DFT results

* LBO (LiB$_{3}$O$_{5}$) (Pna2$_{1}$): r²SCAN shear modulus 49 GPa, Young's modulus 125 GPa
* TbMg2Ni (Cmcm): r²SCAN shear modulus 28 GPa, Young's modulus 72 GPa
* Nb2ReRuAu2 (P4mm): r²SCAN shear modulus 66 GPa, Young's modulus 177 GPa
* trigonal Ag$_{2}$Pt$_{3}$HfSe$_{6}$ (P$\bar{3}$m1): r2SCAN+rVV10 shear modulus 24 GPa, Young's modulus 64 GPa
* hexagonal YAu$_{3}$Zn$_{2}$ (P6$_{3}$/mmc): r²SCAN shear modulus 31 GPa, Young's modulus 84 GPa
* triclinic SrPb$_{2}$NdGaTi$_{3}$O$_{12}$ (P1): r²SCAN shear modulus 50 GPa, Young's modulus 125 GPa
* orthorhombic MgBeTe$_{2}$ (Pmc2$_{1}$): r2SCAN+rVV10 shear modulus 21 GPa, Young's modulus 55 GPa
* Mn2NiAl (F-43m): r²SCAN shear modulus 48 GPa, Young's modulus 126 GPa
* LuCu3O6 (C2/m): r²SCAN shear modulus 55 GPa, Young's modulus 145 GPa
* cubic Ba$_{6}$ZrO$_{8}$ (Fm$\bar{3}$m): r²SCAN shear modulus 41 GPa, Young's modulus 106 GPa
* tetragonal NbMo$_{2}$O$_{6}$ (P4$_{2}$/mnm): r²SCAN shear modulus 91 GPa, Young's modulus 240 GPa
* YbHgSn2P2 (P-3m1): r2SCAN+rVV10 shear modulus 21 GPa, Young's modulus 53 GPa
* BaAu2SnS4 (I222): r²SCAN shear modulus 10 GPa, Young's modulus 28 GPa
* hexagonal RhBO$_{3}$ (P$\bar{6}$2c): r²SCAN shear modulus 82 GPa, Young's modulus 213 GPa
* rhombohedral Yb$_{6}$Nb$_{13}$C$_{18}$ (R$\bar{3}$): r²SCAN shear modulus 165 GPa, Young's modulus 401 GPa
* tetragonal BaPt$_{2}$In$_{2}$ (I4/mmm): r²SCAN shear modulus 20 GPa, Young's modulus 55 GPa
* hexagonal NaTaSe$_{2}$ (P6$_{3}$/mmc): r²SCAN shear modulus 46 GPa, Young's modulus 113 GPa
* MoCoGeAs (P21/m): r²SCAN shear modulus 86 GPa, Young's modulus 222 GPa
* tetragonal Ba$_{3}$Pb$_{2}$O$_{7}$ (P4$_{2}$/mnm): r²SCAN shear modulus 38 GPa, Young's modulus 101 GPa
* Sb2SeS2 (R-3m): r2SCAN+rVV10 shear modulus 22 GPa, Young's modulus 54 GPa
* c-Zr$_{3}$N$_{4}$: r²SCAN shear modulus 110 GPa, Young's modulus 278 GPa; vs measured: Zr3N4 (Pnma): Young's modulus 171.5 GPa (film, mean of five paired hardness and modulus readings)
* tetragonal Pd$_{2}$Cu$_{10}$AgAu$_{11}$ (P4/mmm): r²SCAN shear modulus 31 GPa, Young's modulus 88 GPa
* A15 Mo3Ga (Pm-3n): r²SCAN shear modulus 127 GPa, Young's modulus 326 GPa
* rhombohedral NaSb$_{2}$Te$_{4}$ (R$\bar{3}$m): r2SCAN+rVV10 shear modulus 15 GPa, Young's modulus 38 GPa
* monoclinic NiHf(BO$_{3}$)$_{2}$ (P2/c): r2SCAN+U shear modulus 88 GPa, Young's modulus 226 GPa
* Ba2Gd5Sb3Te4 (R-3m): r²SCAN shear modulus 30 GPa, Young's modulus 76 GPa
* rhombohedral ordered Mg$_{0.5}$Zn$_{0.5}$Te (R3m): r2SCAN+rVV10 shear modulus 17 GPa, Young's modulus 46 GPa
* tetragonal PbCu$_{2}$O$_{4}$ (I4$_{1}$/a): r2SCAN+U+rVV10 shear modulus 62 GPa, Young's modulus 165 GPa
* triclinic Lu$_{7}$AgGe$_{4}$O$_{20}$ (P1): r²SCAN shear modulus 53 GPa, Young's modulus 133 GPa
* orthorhombic MnSc$_{3}$Zr$_{4}$N$_{8}$ (C222): r²SCAN shear modulus 162 GPa, Young's modulus 394 GPa
* orthorhombic Ca$_{6}$MgGa$_{5}$ (Cmmm): r²SCAN shear modulus 23 GPa, Young's modulus 57 GPa
* tetragonal Mn$_{2}$Co$_{4}$AlSb (I4$_{1}$/amd): r²SCAN shear modulus 108 GPa, Young's modulus 272 GPa